Crystal & Symmetry & Case & expt. & Method & Volume [Å³/atom] \\
\hline
SrCu2O2 & I41/amd, no. 141 & -0.8% [110] uniaxial strain & - & r2SCAN meta-GGA & 14.5 \\
Ba2SrAs2 & P-3m1, no. 164 & biaxially strained by +0.75% in the (0001) plane & - & DFT-LDA & 34.2 \\
CsKSe & R-3m, no. 166 & - & - & DFT (PBEsol) & 42.1 \\
WIr & Cmmm, no. 65 & - & WIr (Pmma): volume = 14.78 Å³/atom (diffraction) & r2SCAN+SOC & 15.0 \\
Zn5CdTe6 & P31m, no. 157 & - & - & PET-OMAD-S (machine-learned potential) & 29.0 \\
BiSbTe3 & P2/m, no. 10 & external pressure of 1 GPa & - & r2SCAN+D3(BJ) & 32.9 \\
MgZn2SeTe2 & Imm2, no. 44 & - & - & PET-OMat-S (machine-learned potential) & 28.9 \\
Ta2O5 & Cmmm & - & Ta2O5 (Pmmm): volume = 12.73 Å³/atom (diffraction) & r2SCAN+D3(BJ)-ATM & 13.8 \\
SrCaO2 & R-3m, no. 166 & - & - & revTPSS & 15.6 \\
Cu2HgSiSeS2Te & Cm, no. 8 & -0.5% [100] uniaxial strain & - & HSE06 hybrid DFT & 22.4 \\
CsLiMgTe2 & I-4m2, no. 119 & - & - & WC & 32.7 \\
Ag2HgSnSTe3 & Cm & - & - & r2SCAN meta-GGA & 31.4 \\
ScB2C2 & I4/mcm, no. 140 & - & - & HSE06 hybrid DFT & 9.0 \\
ScPt2Zn & I4/mmm, no. 139 & -1.5% [100] uniaxial strain & - & HSE06 hybrid DFT & 15.6 \\
NbPd6Ga & P4/mmm, no. 123 & - & - & BEEF-vdW & 15.7 \\
SbGa3Se4TeS & Cm, no. 8 & - & - & HSE06 hybrid DFT & 28.8 \\
Mo2CuRh & P4/mmm, no. 123 & - & - & PET-MAD-S 1.6 (machine-learned potential) & 14.0 \\
Hf2AuC & R3m & - & - & DFT (PBEsol) & 16.0 \\
indium tantalate & F-43m, no. 216 & - & InTaO4 (P2/c): volume = 11.98 Å³/atom (diffraction) & DFT-LDA & 28.9 \\
Cu2HgSnS4 & I-42m & -0.75% biaxial strain in the (001) plane & - & r2SCAN meta-GGA & 21.2 \\
Sn2Si5Ge & Pm & - & - & r2SCAN meta-GGA & 23.9 \\
CaPdP & P63/mmc & - & - & rev-vdW-DF2 & 19.7 \\
TiZrWN3 & P-6, no. 174 & - & - & DFT (PBEsol) & 10.5 \\
Cd4Hg3S6Se & R3m, no. 160 & external pressure of 2 GPa & - & HSE06 hybrid DFT & 25.3 \\